Formula, Symmetry, System, measured, Theory, Remark, Average volume per atom [A^3/atom]
barium iron titanium oxide (BaFe2TiO6), "R3, rhombohedral", +2% uniaxial strain parallel to [0001], -, PBEsol, -, 11.6
HgPbSTe, "R3m, rhombohedral", -, -, PET-OMAD-S (machine-learned potential), -, 33.4
ReNiP, P-62m, -, -, PET-OMat-S (machine-learned potential), -, 12.1
SiC, "P3m1, trigonal", -, SiC (R3m): volume 10.33 Å³/atom (diffraction), MACE-MPA-0 (machine-learned potential), doubtful: it relaxed to a cell whose proportions differ from the given one's by over 8%, 10.3
ordered W0.75Mo0.25S2, "P-6m2, hexagonal", "(0001) biaxial strain, ε = -4.5%", -, GFN1-xTB (tight binding), -, 15.9
α-Ga2O3, -, P = 6 GPa, "Ga2O3 (C2/m) at ambient pressure: volume 10.44 Å³/atom (273 K, diffraction)", PBE, -, 9.8
Fe-Co-Pt-Ni compound FeCoPtNi, "Pmmm, orthorhombic", +1% uniaxial strain parallel to [010], -, PET-OMat-S (machine-learned potential), -, 12.4
layered perovskite K2MnF4, -, -, -, r2SCAN, -, 16.3
Pd3P2S8, "P-3m1, trigonal", -3% uniaxial strain parallel to [1-100], unstrained Pd3P2S8 (P-3m1): volume 22.54 Å³/atom (diffraction), rev-vdW-DF2, -, 22.5
TlGaSeTe, "R3m, rhombohedral", -, -, PBE+D4, -, 29.9
ZrNbSiN, "R3m, rhombohedral", -, -, r2SCAN, -, 14.8
delta-TaN, "Fm-3m, cubic", -, TaN (P6/mmm): volume 11.28 Å³/atom (diffraction), PBEsol, -, 10.5
SnSi5C6, "Cm, monoclinic", "(001) biaxial strain, ε = -2.4%", -, PBEsol, -, 10.8
ordered GaSe0.5S0.5, "P-6m2, hexagonal", P = 1 GPa, -, r²SCAN+rVV10, -, 22.4
indium oxide (In2O3), "Fdd2, orthorhombic", -, In2O3 (R-3c): volume 12.61 Å³/atom (diffraction), PBEsol, -, 12.3
Ti3Co3Ge2Si, "P-62m, hexagonal", "(0001) biaxial strain, ε = -4.5%", -, MACE-MPA-0 (machine-learned potential), -, 13.0